Calculated properties

| crystal | space group | system | theory | remark | result | experiment |
|---|---|---|---|---|---|---|
| Al2STe2 | Imm2 | - | DFT-r2SCAN | - | transverse acoustic velocity v$_T$ in polycrystalline form 2.152 km/s; Debye temperature derived from elastic moduli 229.1 K | - |
| Pb2Sb2O7 | Imma | - | evGW0@r2SCAN | - | computed direct band gap 3.439 eV | - |
| BaCdIn$_3$ | I-4m2, #119 | -1% strain applied along the [100] axis | PET-MAD-S 1.6 (machine-learned potential) | - | strain energy 0.550 meV per atom; axial stress under uniaxial loading (tensile positive) -0.570 GPa | - |
| PtTe$_5$ | P2/m, #10 | - | PET-OMat-S (machine-learned potential) | without LO-TO splitting | highest optical phonon frequency at Γ 154 cm-1 | - |
| orthorhombic GeS | Pnma | -1.6% uniaxial strain along [001] | r2SCANh | - | computed direct band gap 1.801 eV | unstrained GeS (Pnma): smallest direct gap = 1.6 eV (single crystal, room-temperature absorption) |
| NaMgRhH6 | F-43m | - | r2SCAN+SOC | doubtful | directionally averaged hole effective mass (harmonic mean) 0.803 m_e | - |
| sphalerite-type cadmium telluride | - | +3% [001]/[110] shear strain | DFT-PBEsol | - | lowest Γ-point phonon frequency excluding acoustic modes (imaginary reported as negative) 140.2 cm-1 | - |
| Ga$_3$PAs$_2$ | P3m1, #156 | +1% strain applied along the [0001] axis | PBEsol on HSE06 bands + SOC | - | isotropically averaged electron mobility μ$_e$ at 300 K 5264 cm² V⁻¹ s⁻¹; longitudinal electron mobility (parallel to stress, 300 K) 5362 cm² V⁻¹ s⁻¹; average μ$_e$ perpendicular to the stress direction at T = 300 K 5215 cm² V⁻¹ s⁻¹; one-third of the trace of the hole mobility tensor at 300 K 593.5 cm² V⁻¹ s⁻¹; longitudinal hole mobility μ$_h$ (along the stress, T = 300 K) 185.0 cm² V⁻¹ s⁻¹; mean hole mobility transverse to the applied stress at 300 K 797.8 cm² V⁻¹ s⁻¹ | - |
| ScCuSi | P6$_3$/mmc, #194 | +0.8% equibiaxial strain in (0001) | DFT-PBEsol | without LO-TO splitting | highest optical phonon frequency at Γ 354 cm-1 | - |
| GaAl3N4 | P3m1 | -1.2% uniaxial strain along [0001] | PET-MAD-S 1.6 (machine-learned potential) | - | average volume per atom 10.6 Å³ per atom | - |
| TiRhAs | F-43m, #216 | - | DFT-r2SCAN | - | average volume per atom 16.7 Å³ per atom | TiRhAs (Pnma): volume = 14.88 Å³/atom (diffraction) |
| Sc2NbZn | P4/mmm | -2.4% biaxial strain in the (100) plane | DFT-HSE06 | - | average DOS within approximately ±0.2 eV of the Fermi level 0.594 states/eV per atom; mean carrier speed at the Fermi energy 4.144 10⁵ m/s; strain energy 10.57 meV per atom; mean in-plane stress (negative in compression) -3.865 GPa | - |
| TaMo5 | P-3m1 | - | EAM (force field) | without LO-TO splitting | highest optical phonon frequency at Γ 253 cm-1 | - |
| HfSn$_3$O$_8$ | C222, #21 | - | DFT-r2SCAN | - | computed direct band gap 3.224 eV | - |
| Al$_2$BiSbTe$_4$ | P2/m, #10 | - | DFT-HSE06 | - | average volume per atom 27.6 Å³ per atom | - |
| Sr2AgAuO4 | C2/m | - | DFT-r2SCAN | doubtful | directionally averaged hole effective mass (harmonic mean) 1.658 m_e | - |
| Li$_2$NaTaS$_4$ | P-42m, #111 | +4.5% (001) biaxial strain, out-of-plane dimension fixed | evGW@r2SCAN | - | computed band gap 6.73 eV | - |
| Zr$_6$AgGa | Pm-3, #200 | - | SevenNet-l3i5 (machine-learned potential) | - | Hill shear modulus 24.75 GPa; Young's modulus E in the Hill approximation 68.13 GPa; c$_{11}$ 147.7 GPa; c$_{12}$ 63.96 GPa; c$_{44}$ 17.16 GPa; Voigt-Reuss-Hill Poisson ratio ν$_{VRH}$ 0.376 | - |
| WPt5 | R32 | - | vdW-DF-cx | - | average DOS within approximately ±0.2 eV of the Fermi level 0.882 states/eV per atom | - |
| L21 MnFe2Ga | Fm-3m | - | DFT-r2SCAN | not the ground state | average volume per atom 12.4 Å³ per atom | - |
| Ta$_3$P$_5$ | Cmcm, #63 | - | PET-MAD-S 1.6 (machine-learned potential) | - | lowest Γ-point phonon frequency excluding acoustic modes (imaginary reported as negative) 37.73 cm-1 | - |
| CrRu$_2$Ga | Fm-3m, #225 | - | DFT-r2SCAN | - | average volume per atom 13.2 Å³ per atom | - |
| tungsten trisulfide | Imma, #74 | - | SCAN+rVV10 | - | average volume per atom 19.0 Å³ per atom | - |
| strontium orthostannate | P2$_1$/m, #11 | - | DFT-r2SCAN | - | volumetric mass density 4.758 g/cm3; mean NN distance 2.093 Å; length of lattice vector a 6.136 Å; b-axis length 6.213 Å; c-axis length 6.932 Å; angle β between the conventional lattice vectors a and c 109.0 ° | - |